Computed values

PBEsol predicts that the (001) surface of MnP-type PtSi (5.9 Å film) has a mean distance to the nearest neighbour of 2.403 Å, a distance between the film's outermost nuclei of 4.843 Å and a shortest distance between two atoms of 2.379 Å.

PBEsol+D3 gives the (010) surface of Mg3ZnCd2Te6 in Cm (13.6 Å film) a calculated band gap of 1.89 eV.

PBEsol gives NaNbO3 in C2/c a volume of 13.8 Å³ per atom. In the lab, NaNbO3 (Pbcm) shows a volume of 11.89 Å³/atom (diffraction).

MACE-MPA-0 (machine-learned potential) gives the (100) surface of epsilon-Cu3Sb in Pmmn (4.3 Å film) a surface energy of 0.67 J/m².

LDA predicts that the (100) surface of orthorhombic MnCoSi (8.6 Å film) (remark: doubtful: it includes the strain energy of another functional's geometry) has a surface energy of 2.90 J/m².

r2SCAN gives S on the Te site (6-fold site) in Sn2GeSeTe2 in P3m1 (1 in 8) a substitution energy of -0.27 eV.

HSE06 gives a neutral Se vacancy (next to 3 Ti) in TiSnS2Se2 in P3m1 (24-atom cell) (remark: doubtful) a calculated widest gap near the Fermi level of 0.210 eV, a net spin moment of the cell of 2 μB and a largest spin moment on one atom of 0.628 μB.

LDA (VWN) gives the (001) surface of osbornite (TiN) (4.2 Å film) (remark: doubtful: it includes the strain energy of another functional's geometry) a surface energy of 1.86 J/m².